DFT results

Pb$_2$Ge$_2$S$_3$Te$_3$ (space group Cm, monoclinic) / r²SCAN (remark: doubtful: it includes the strain energy of another functional's geometry) / formation enthalpy: -0.12 eV atom⁻¹
Al$_3$Ga$_3$N$_4$P$_2$ (space group Cm, monoclinic) / PBE (remark: doubtful: it includes the strain energy of another functional's geometry) / formation enthalpy: -0.51 eV atom⁻¹
YCl (space group R-3m) / PET-OMat-S (machine-learned potential) (remark: doubtful: it includes the strain energy of another functional's geometry) / formation enthalpy: -1.63 eV atom⁻¹
ScIn2Al2GaN6 (space group Cm) / PET-OMat-S (machine-learned potential) / formation enthalpy: -0.78 eV atom⁻¹
Cd3HgSTeSe2 (space group Cm) / PET-OMat-S+D3(BJ) (machine-learned potential) / formation enthalpy: -0.42 eV atom⁻¹
Zr6CN5 (space group C2/m) / WC (remark: doubtful: it includes the strain energy of another functional's geometry) / formation enthalpy: -2.00 eV atom⁻¹
Y4SbAsS3 (space group P-6m2) / SevenNet-l3i5 (machine-learned potential) / formation enthalpy: -1.50 eV atom⁻¹
Al$_4$Sb$_3$As (space group P$\bar{4}$3m, cubic) / rSCAN (remark: doubtful: it includes the strain energy of another functional's geometry) / formation enthalpy: -0.35 eV atom⁻¹
SnVS$_2$Se$_2$ (space group Pm, monoclinic) / LDA (remark: doubtful: it includes the strain energy of another functional's geometry) / formation enthalpy: -0.56 eV atom⁻¹
GaIn$_4$As$_5$ (space group R3m, rhombohedral) / PBE+D4 (remark: doubtful: it includes the strain energy of another functional's geometry) / formation enthalpy: -0.18 eV atom⁻¹
CdBa$_3$Ge$_4$Si (space group Cm, monoclinic) / PET-MAD-S 1.6 (machine-learned potential) / formation enthalpy: -0.52 eV atom⁻¹
InAlSc$_3$N$_5$ (space group Cm, monoclinic) / PET-MAD-S 1.6 (machine-learned potential) / formation enthalpy: -1.55 eV atom⁻¹
ThSiO4 (space group I41/amd) / r²SCAN / formation enthalpy: -3.63 eV atom⁻¹ [observed: formation enthalpy -2118 kJ/mol (by oxide melt solution calorimetry)]
Ag$_2$Li$_7$N$_3$ (space group R$\bar{3}$m, rhombohedral) / PBE+D3 (remark: doubtful: it includes the strain energy of another functional's geometry) / formation enthalpy: -0.31 eV atom⁻¹
SnZrS$_2$TeSe, freestanding sheet / PBEsol / formation enthalpy: -0.76 eV atom⁻¹
Li$_5$NCl$_2$ (space group P2/m, monoclinic) / rev-vdW-DF2 (remark: doubtful: it includes the strain energy of another functional's geometry) / formation enthalpy: -1.22 eV atom⁻¹
In$_2$Al$_4$PAs$_5$ (space group Pm, monoclinic) / PET-MAD-S 1.6 (machine-learned potential) / formation enthalpy: -0.53 eV atom⁻¹
In$_5$P$_2$AsSb$_2$ (space group Cm, monoclinic) / PBE+D3(BJ) (remark: doubtful: it includes the strain energy of another functional's geometry) / formation enthalpy: -0.11 eV atom⁻¹
Al$_2$NiPt (space group P2$_1$, monoclinic) / PBE (remark: doubtful: it includes the strain energy of another functional's geometry) / formation enthalpy: -0.81 eV atom⁻¹
AgCsCl$_2$ (space group P4/nmm, tetragonal) / SevenNet-0 (machine-learned potential) / formation enthalpy: -1.31 eV atom⁻¹
GeSiO4 (space group C2221) / PW91 (remark: doubtful: it includes the strain energy of another functional's geometry) / formation enthalpy: -2.27 eV atom⁻¹
TiPBr (space group P3m1), sheet, 1 layer / PET-OMat-S+D3(BJ) (machine-learned potential) / formation enthalpy: -0.79 eV atom⁻¹
Al$_3$PAs$_2$ (space group P3m1, trigonal) / PET-OMAD-S+D3(BJ) (machine-learned potential) / formation enthalpy: -0.40 eV atom⁻¹
GaIn$_2$Sb$_2$As (space group Imm2, orthorhombic) / PET-OMAD-S (machine-learned potential) / formation enthalpy: -0.11 eV atom⁻¹
Hg2PI (space group R3m) / vdW-DF-cx / formation enthalpy: -0.21 eV atom⁻¹
thortveitite-type Sc$_2$Ge$_2$O$_7$ / SevenNet-l3i5 (machine-learned potential) / formation enthalpy: -2.54 eV atom⁻¹
Cd$_5$PbS$_5$Te (space group Cm, monoclinic) / PBEsol / formation enthalpy: -0.50 eV atom⁻¹
NiCoSi$_4$ (space group Pmmn, orthorhombic) / PBE (remark: doubtful: it includes the strain energy of another functional's geometry) / formation enthalpy: -0.43 eV atom⁻¹
GeSc$_2$SeTe$_3$ (space group Imm2, orthorhombic) / SevenNet-l3i5 (machine-learned potential) / formation enthalpy: -0.90 eV atom⁻¹
Bi$_2$GaIn (space group P$\bar{4}$m2, tetragonal) / vdW-DF-cx (remark: doubtful: it includes the strain energy of another functional's geometry) / formation enthalpy: 0.02 eV atom⁻¹
Ti2SiSn (space group Pmn21) / PET-MAD-S 1.6 (machine-learned potential) / formation enthalpy: -0.41 eV atom⁻¹
WSTe (space group R3m, rhombohedral) / MACE-MPA-0+D3(BJ) (machine-learned potential) / formation enthalpy: -0.46 eV atom⁻¹